compound  space group  method  atomic volume [A^3/atom]  measured
Al₂Mg₂Se₅  No. 164  r2SCAN+rVV10  23  -
AlIn₃TeSe₅  No. 6  r2SCAN+rVV10  27  -
Rb₂SiH₆  No. 225  r2SCAN+rVV10  14  -
Pd₂Ba₂I  No. 194  r2SCAN+rVV10  33  -
KBr₂Cl  No. 62  r2SCAN+rVV10  29  -
Mn2Fe2N  P4/mmm  r²SCAN  11  -
La4N2S3  Pnnm  r2SCAN+rVV10  23  -
ScCaLiN₂  No. 156  r2SCAN+rVV10  13  -
BiIrY  No. 216  r2SCAN+rVV10  24  -
HgCa₂N  No. 63  r²SCAN  21  -
RbPtTl  P21/m  r²SCAN  33  -
Tl4Sn2SiO3(PO4)2  P21  r2SCAN+rVV10  18  -
ScCoGe  P-62m  r²SCAN  16  -
Bi₂Pd₂Cs  No. 139  r2SCAN+rVV10  30  -
TlNi2S3  R-3m  r2SCAN+rVV10  19  -
OsYGe₃  No. 107  LDA  18  -
NaZr2N3  Immm  r²SCAN  12  -
CdHgO₂  No. 12  r2SCAN+D4  15  volume 15.04 Å³/atom (diffraction)
ScCuTe₂  No. 156  HSE06+D3  25  -
LiGe₂P₃  No. 44  HSE06+D3  19  -
CdPd₂LuSb₂  No. 160  r²SCAN  22  -
LuCoB₂O₆  No. 148  r²SCAN  9  -
Mo₂Na₂O₇  No. 4  r2SCAN+rVV10  12  -
CdBrF  No. 129  r2SCAN+rVV10  19  -